C8H12S4 (space group P-1) by rVV10 → V/N 10.9 Å³ per atom
Be4FePb (space group F-43m) by AM05 → V/N 10.6 Å³ per atom
Y3CoZn2 (space group #123), under 3 GPa pressure by r²SCAN (remark: doubtful: the average over energy may be far from the value at the Fermi level itself, and can even change the other way) → electronic DOS in a window of about ±0.2 eV centered on the Fermi energy 0.630 states/eV per atom
NbCo3Si4 (space group R3) by HSE06 → ΔH_f -0.12 eV atom⁻¹
TiCo3CuAl (space group #38) by r²SCAN → V/N 12.3 Å³ per atom
TiAlO3 (space group #62), +1.5% (001) biaxial strain by PBEsol → net magnetic moment μ 0.20 μB per atom
Ta5Re3 (space group #123) by PBEsol (remark: without LO-TO splitting) → top zone-centre optical mode 212 1/cm
Ba2Cu2Cd2Te5 (space group #1) by PBEsol → effective mass of electrons 0.36 m0
Hf3Co2Li3 (space group #189) by HSE06 (remark: doubtful: it includes the strain energy of another functional's geometry) → ΔH_f 0.09 eV atom⁻¹
Co3CuInSn (space group #156) by r2SCAN-L → electronic DOS in a window of about ±0.2 eV centered on the Fermi energy 0.622 states/eV per atom
Mn2IrCo2CuAl2 (space group #23) by r²SCAN (remark: doubtful: it includes the strain energy of another functional's geometry) → energy per atom referenced to the P-4m2-ordered phase with 100% unlike pairs -0.835 meV/atom
AgAuGa8 (space group #21) by MS2 (remark: doubtful: it includes the strain energy of another functional's geometry) → ΔH_f -0.05 eV atom⁻¹
CoPd2PtGe8 (space group #5) by MS-B86bl → electronic DOS in a window of about ±0.4 eV centered on the Fermi energy 0.330 states/eV per atom
Cu2CdSnSe3Te (space group #40) by HSE06 → calculated electronic band gap 0.39 eV
half-Heusler TiPtGe (space group F-43m) by HSE06 → lattice parameter along the a axis 5.930 Å, theoretical density 10.05 g/cm^3, average nearest-neighbor distance 2.568 Å, shortest Pt nearest-neighbour distance 2.568 Å, maximum first-shell bond length around platinum 2.568 Å; vs experiment: a = 5.935 Å (powder, diffraction)
Fe2Pt5Zn (space group #139), spin polarization neglected by PBEsol → V/N 13.6 Å³ per atom
coesite (SiO2) (space group #15) by HSE06 → shortest Si nearest-neighbour distance 1.602 Å, maximum first-shell bond length around silicon 1.621 Å
In6Rh2Pt (space group #164) by LDA → electronic DOS in a window of about ±0.2 eV centered on the Fermi energy 0.525 states/eV per atom
Mn5Ir (space group #123) by RPA@PBEsol (remark: doubtful: it includes the strain energy of another functional's geometry) → ΔH_f 0.02 eV atom⁻¹
AgCu2PSe4 (space group #111) by PBEsol → lowest q = 0 optical phonon frequency ν_opt (minus sign if imaginary) 23.27 1/cm
Cd4S3Se (space group #6) by PBEsol → directionally averaged hole effective mass (harmonic mean) 0.272 m0
ScGe2 (space group #63), (001)-plane biaxial strain: -2.4%, cell clamped out of plane by HISS → calculated electronic band gap 0.00 eV; vs experiment: unstrained ScGe2 (Cmcm): band gap = 0 eV (a metal, no gap)
Ti5Pt (space group Cmmm), +3% uniaxial strain along [010] by LDA → calculated electronic band gap 0.00 eV
Ti2Cr (space group #139), (001)-plane biaxial strain: +3%, cell clamped out of plane by TASK → electronic DOS in a window of about ±0.2 eV centered on the Fermi energy 1.494 states/eV per atom, average v_F 2.548 10⁵ m/s